Calculated properties

PET-OMat-S (machine-learned potential) predicts that tetragonal TiNbCN [I41md, No. 109] has a bulk modulus B of 269 GPa.

PBEsol gives chalcopyrite GaAlAs2 [I-42d] a bulk modulus B of 71 GPa.

PBEsol gives tetragonal Zn2SeO [P-4m2, No. 115] a bulk modulus B of 93 GPa.

PBE gives NaCl-type potassium bromide a bulk modulus B of 14 GPa. In the lab, it shows a bulk modulus of 14.8 GPa (rocksalt, 293 K).

PBEsol gives CuAu-ordered Ga0.5Al0.5N a bulk modulus B of 195 GPa.

PBEsol gives tetragonal TiAgMoAl5 [P4/mmm, No. 123] a bulk modulus B of 128 GPa.

LDA predicts that cubic tantalum carbide (pressure: 5 GPa) has a bulk modulus B of 380 GPa. In experiments on TaC (Fm-3m) at ambient pressure, the bulk modulus is 330 GPa (298 K, isothermal).

PBEsol gives cubic HfNb3C4 [Pm-3m, No. 221] a bulk modulus B of 306 GPa.

r2SCAN predicts that hexagonal ordered Ta0.5Nb0.5N [P-6m2, No. 187] has a bulk modulus B of 345 GPa.

PET-OMAD-S (machine-learned potential) gives trigonal PbTa2O6 (lead metatantalate) [P-31m, No. 162] a bulk modulus B of 98 GPa.

PBEsol gives cubic Cs2NaBiCl6 (cesium sodium bismuth chloride) [Fm-3m, No. 225] a bulk modulus B of 20 GPa.

PET-OMAD-S (machine-learned potential) gives L10 PtZn [P4/mmm] (at 5 GPa) a bulk modulus B of 213 GPa.

PBEsol predicts that cubic NbO (niobium monoxide) [Pm-3m, No. 221] (pressure: 6 GPa) has a bulk modulus B of 291 GPa.

r2SCAN gives trigonal TaWN [P3m1, No. 156] a bulk modulus B of 319 GPa.

PBEsol gives rock-salt rubidium chloride a bulk modulus B of 17 GPa. Experimentally, it has a bulk modulus of 15.6 GPa (NaCl structure, 298 K, adiabatic).

PBEsol gives hexagonal LaCdGe [P63mc, No. 186] a bulk modulus B of 68 GPa.

PBE gives tetragonal ordered PbTe0.5Se0.5 [P4/mmm, No. 123] a bulk modulus B of 42 GPa.

PET-OMAD-S (machine-learned potential) gives orthorhombic InI (indium(I) iodide) [Cmcm, No. 63] a bulk modulus B of 19 GPa.

r2SCAN gives rhombohedral ZrMoSi2 [R-3m, No. 166] a bulk modulus B of 146 GPa.

PBEsol predicts that rhombohedral antimony (pressure: 2 GPa) has a bulk modulus B of 56 GPa. Experimentally, Sb (R-3m) has a bulk modulus of 39.7 GPa (298 K, high-pressure X-ray diffraction).

PBEsol predicts that tetragonal CdSc2Se4 [I-4, No. 82] has a bulk modulus B of 22 GPa.

PBEsol gives antifluorite rubidium selenide (+0.75% biaxial strain parallel to (001)) a bulk modulus B of 15 GPa.

r2SCAN gives tetragonal TaNbN [P4/nmm, No. 129] a bulk modulus B of 270 GPa.

PBEsol predicts that cubic ordered Sc0.25Al0.75N [Pm-3m, No. 221] has a bulk modulus B of 241 GPa.